Calculated properties

compound & symmetry & system & functional & remark & cell volume per atom [Å^3/atom] & expt. \\
\hline
tetragonal SrIr2P2 & I4/mmm & +3% uniaxial strain along [110] & PET-MAD-S 1.6 (machine-learned potential) & - & 19 & - \\
Ni2SiGe & Fm-3m & at 4 GPa & rev-vdW-DF2 & - & 12 & - \\
cubic CrMn2Co & Fm-3m & +0.8% biaxial strain in the (110) plane & DFT-PBEsol & doubtful & 11 & - \\
ZrGeO4 & Cmmm & - & SevenNet-0 (machine-learned potential) & - & 11 & ZrGeO4 (I41/a): volume 10.41 Å³/atom (diffraction) \\
rhombohedral Ca3Ni8In & R3m & - & SG4 & - & 14 & - \\
orthorhombic BaScCuS3 & Cmcm & - & DFT (r2SCAN) & - & 21 & - \\
rhombohedral Sb3Se4 & R-3m & -3.6% uniaxial strain along [11-20] & rev-vdW-DF2 & - & 27 & - \\
tetragonal TaRu & - & - & SG4 & - & 16 & volume 15.79 Å³/atom (diffraction) \\
ScGaV2O8 & P-1 & - & DFT (r2SCAN) & - & 10 & - \\
orthorhombic Sr9Cd4Bi9 & Pbam & +1% biaxial strain in the (010) plane & r2SCAN+D3(BJ) & - & 35 & - \\
MnIrZn4 & C2/m & - & PET-OMat-S (machine-learned potential) & - & 14 & - \\
trigonal MoReS4 & P-3m1 & - & rev-vdW-DF2 & - & 18 & - \\